Simulation summary

According to BEEF-vdW, AuRh2Mg8(0 0 1) surface [C2/m, monoclinic] (t_film = 18.5 Å) has an electron work function of 3.8 eV.

According to PBEsol, FeCo5Ni2 [I4/mmm] has an elastic stiffness coefficient c13 of 183.5 GPa, an elastic stiffness coefficient c33 of 321.4 GPa, an elastic stiffness coefficient c44 of 154.2 GPa, a largest single-site spin moment (m_max) of 2.506 Bohr magnetons, a Poisson's ratio νH in the Hill approximation of 0.299 and a vL (polycrystal) of 6.379 km/s.

According to r²SCAN+rVV10, the (110) surface of rock-salt PbTe [Fm-3m] (9.1 Å film) (remark: doubtful: it includes the strain energy of another functional's geometry) has an E_surf of 0.4 J m⁻².

As measured, undoped Cu2GeS3 (Cc) has a band gap of 1.59 eV (exciton photoluminescence). According to HSE06, substitutional Sn on the Ge site (Sn_Ge) in Cu2GeS3 [Cmc21, orthorhombic] (1-in-6 replacement) has a calculated width of the largest electronic gap close to EF of 1.516 eV and a calculated gap between the highest occupied and lowest unoccupied levels of 1.516 eV.

According to SCAN+rVV10, substitutional W on the In site (W_In) in InAs (1-in-16 replacement) (remark: doubtful) has a total spin moment ms of the cell of 1.074 Bohr magnetons and a largest single-site spin moment (m_max) of 0.737 Bohr magnetons.

According to PBEsol, a neutral Sr monovacancy (V_Sr) (8-fold site) in Sr2As [I4/mmm, tetragonal] (30-atom supercell, As-rich conditions) (remark: doubtful) has a formation enthalpy of -1.5 eV.

According to MACE-MPA-0 (machine-learned potential), α-HfSb2(0 1 0) surface (t_film = 18.7 Å) has an E_surf of 0.6 J m⁻².

At the PBEsol level, AlGa2Pd4Ca [R-3m, rhombohedral] shows an enthalpy of formation of -0.7 eV/atom.

At the LDA level, K2WO3S [P-1] shows a calculated width of the largest electronic gap close to EF of 3.439 eV and a calculated gap between the highest occupied and lowest unoccupied levels of 3.439 eV.

At the LDA level, a thin film exposing the (100) face of Al2CaTe4 (roughly 12 angstroms thick, using the ordered phase's crystallographic axes) shows a valence band maximum below the vacuum level of 5.8 eV.

According to LDA, substitutional Ga on the Pb site (Ga_Pb) (site 1 of 4) in Pb7Se5Te2 [C2/m, monoclinic] (1-in-21 replacement) (remark: doubtful: it includes the strain energy of another functional's geometry) has an energy of substitution of 0.8 eV.

According to SevenNet-0+D3(BJ) (machine-learned potential), a neutral K monovacancy (V_K) in NaCl-type KH (32-atom supercell, K-rich conditions) has a formation enthalpy of 1.9 eV.